Computed values

EAM (force field) predicts that Ta3Ni2 in I4/mmm has an average volume per atom of 15.1 Å³ per atom.

In experiments on AlAs (F-43m), the volume is 22.67 Å³/atom (diffraction). GFN1-xTB (tight binding) gives zincblende AlAs in F-43m an average volume per atom of 21.7 Å³ per atom.

PET-OMat-S (machine-learned potential) gives La4AlIn3Se8 in Cm an average volume per atom of 26.6 Å³ per atom.

DFT-PBEsol predicts that Cr4Fe8AlGa3 in P-43m (remark: doubtful) has an average volume per atom of 11.6 Å³ per atom.